DFT results

According to PBEsol, Mn2Fe2CoNi3 [P4mm] has a mean atomic volume of 10 Å³ per atom.
According to PBE, HfMoN2 [P-3m1] ((10-10) biaxial strain, ε = +0.8%) has a mean atomic volume of 11 Å³ per atom.
According to PBEsol, C3Ge3Si5Zr [P3m1] has a mean atomic volume of 16 Å³ per atom.
At the PBEsol level, orthorhombic PtSi ((001) biaxial strain, ε = -4.5%) shows a mean atomic volume of 14 Å³ per atom. Experimentally, unstrained PtSi (Pnma) has a volume of 14.95 Å³/atom (diffraction).
At the revTPSS level, γ-CuI [F-43m] shows a mean atomic volume of 27 Å³ per atom. When it is measured, the volume is 29.08 Å³/atom (diffraction).
According to PBEsol, Ba2O6PbTi [Amm2] ((100) biaxial strain, ε = +1.2%) has a mean atomic volume of 15 Å³ per atom.
At the PET-OMat-S (machine-learned potential) level, fluorite CdF2 [Fm-3m] (-1% biaxial strain in the (111) plane) shows a mean atomic volume of 14 Å³ per atom. Measurements on unstrained CdF2 (Fm-3m) find a volume of 13.03 Å³/atom (diffraction).
According to MACE-MPA-0 (machine-learned potential), Ni3PtSi4 [R3] has a mean atomic volume of 12 Å³ per atom.
According to PBE, O6Si2Sn [C222] has a mean atomic volume of 17 Å³ per atom.
At the PBE level, Cu2NiSe3 [P-6m2] shows a mean atomic volume of 20 Å³ per atom.
According to PBEsol, O2PbSSn [P4/mmm] (external pressure of 3 GPa) has a mean atomic volume of 16 Å³ per atom.
At the PBEsol level, As3Ga2In4P3 [Cm] (-0.75% uniaxial strain parallel to [001]) shows a mean atomic volume of 25 Å³ per atom.
At the PBE level, SiSn [R3m] ((0001) biaxial strain, ε = -1.5%) shows a mean atomic volume of 28 Å³ per atom.
At the SevenNet-0 (machine-learned potential) level, AsEuFe2P [I4mm] (-1.6% uniaxial strain parallel to [100]) shows a mean atomic volume of 16 Å³ per atom.
According to PBE, C3NTi4 [R-3m] has a mean atomic volume of 10 Å³ per atom.
At the PBE level, AuBiS2 [P3m1] shows a mean atomic volume of 28 Å³ per atom.